DFT results

Task: estimate the DFT (LDA) result for HfGeO4 (Cmmm).
Answer: mean atomic volume 10.7 Å^3/atom
Experimentally, HfGeO4 (I41/a) has a volume of 10.34 Å³/atom (diffraction).

Q: What does DFT (r2SCAN) give for SnHfS4 (P-42_1m, No. 113)?
A: The mean atomic volume is 22.9 Å^3/atom.